Computed values

ZrTiN [C2/m] by PET-OMat-S (machine-learned potential) → Hill-averaged shear modulus G_H 74.85 GPa, Young's modulus (Voigt–Reuss–Hill average) 192.0 GPa, Hill-averaged Poisson ratio 0.283, longitudinal wave speed c_L in a polycrystal 6.495 km s⁻¹, isotropic aggregate V_S 3.575 km s⁻¹, θ_D from elastic constants 486.8 K
ThNAt [P4/nmm] by PET-MAD-S 1.6+D3(BJ) (machine-learned potential) → frequency of the lowest Γ-point optical mode (negative values denote imaginary frequencies) 41.16 cm-1
Ni₄ZnAl [C2/m] by GAM → density of electronic states g(E) within roughly 0.2 eV on either side of the Fermi level 0.745 states/eV per atom
Mg₂Au₄CuSn [R-3m] by DFT (PBEsol) → cell volume per atom 17.2 Å^3/atom
stibnite Sb₂S₃, substitutional As on the Sb site (3-fold site), on 1 of 16 sublattice sites by DD-r2SCANH → theoretical widest band gap in the vicinity of the Fermi level 1.744 eV, theoretical E_LUMO − E_HOMO 1.744 eV; vs measured: undoped Sb2S3 (orthorhombic stibnite, Pnma): band gap = 1.7 eV (single crystal, optical absorption)
Y₃Ni₂Zn [P4/mmm], (101) facet, t_film = 12.9 Å by r2SCAN meta-GGA → ⟨d_NN⟩ 2.812 Å, film thickness measured between the outermost atomic centers 11.65 Å, shortest nearest-neighbor distance 2.605 Å
Mo₁₀CuRhAl₄ [I-42m] by PET-OMAD-S (machine-learned potential) → incompressibility 220 GPa
NiAuSn₆ [R-3], (11-20) facet, t_film = 12.7 Å by r2SCAN meta-GGA → ⟨d_NN⟩ 2.621 Å, film thickness measured between the outermost atomic centers 11.78 Å, shortest nearest-neighbor distance 2.489 Å